Calculated properties

| crystal | space group | case | functional | result | experiment |
|---|---|---|---|---|---|
| B1 InN(110) surface | - | 8.2 Å thick film | DFT (PBEsol) | surface energy 1.71 J/m2 | - |
| NbCu(101̄0) surface | P6₃/mmc | 13.8 Å thick film | DFT (PBE) | work function 4.64 eV | - |
| rock-salt RbH | Fm-3m | - | DFT (PBE) | mean electronic relative permittivity 2.809; long-wavelength refractive index (mean over directions) 1.676; birefringence (extraordinary less ordinary index) 0.000 | - |
| PtPdSi2 | Pmc21 | - | MACE-MPA-0 (machine-learned potential) | volume 15.0 Å³/atom | - |
| Mg₂SnS₃(010) surface | Immm | 5.5 Å thick film | DFT (PBEsol) | ionization potential 4.89 eV | - |
| Na₄PdAu₃Pb₄ | C222 | - | DFT (PBEsol) | volume 23.4 Å³/atom | - |
| zinc-blende InP | F-43m | - | PBE+D3(BJ) | theoretical band gap 0.56 eV | band gap 1.35 eV (cubic (-43m)) |
| AlAs(110) surface | - | 8.0 Å thick film | HSE06 hybrid DFT | electron affinity 3.95 eV | AlAs (zincblende, F-43m): electron affinity 3.5 eV (298 K) |
| Ta₂O₅(010) surface | Pmmn | 19.5 Å thick film | SevenNet-l3i5 (machine-learned potential) | surface energy 0.66 J/m2 | - |
| CsLaS₂ | R3̄m | - | DFT (PBEsol) | shear modulus (Hill average) 21.71 GPa; Young's modulus (Hill average) 55.22 GPa; elastic constant C11 73.85 GPa; elastic constant C12 23.94 GPa; elastic constant C13 24.91 GPa; elastic constant C33 67.94 GPa | - |
| Fe₂CoPt | Immm | - | DFT (PBE) | lattice constant a 2.894 Å; lattice constant b 4.252 Å; lattice constant c 8.337 Å; density 11.84 g/cm³; mean distance to the nearest neighbour 2.481 Å; shortest distance between two atoms 2.450 Å | - |
| SbI₃Cl₈ | P1̄ | - | PBE+D3(BJ) | volume 31.7 Å³/atom | volume 31.29 Å³/atom (diffraction) |